Simulation summary

potassium metaborate (KBO2) (R-3c, no. 167) by hybrid DFT (HSE06) → lattice constant a 12.79 Å, lattice constant c 7.425 Å [observed: a = 12.77, c = 7.35 Å]
Cu2Pd5Sb (Fmmm, no. 69), substitutional zinc impurity at the copper site, sublattice concentration 1/8 by DFT (r2SCAN) → lattice constant a 9.216 Å, lattice constant b 9.242 Å, lattice constant c 11.37 Å, mean distance from the doped site to its 9 nearest neighbours 2.562 Å, change in volume per atom 0.317 %
TiBa2OF6 (Cc, no. 9) by DFT (PBEsol) → lattice constant a 11.38 Å, lattice constant b 9.268 Å, lattice constant c 7.193 Å [observed: a = 11.446, b = 9.304, c = 7.252 Å (diffraction structure refinement, on the paper's own axes)]
PdAuIn4 (P4/mmm) by DFT (r2SCAN) → lattice constant a 4.564 Å, lattice constant c 6.512 Å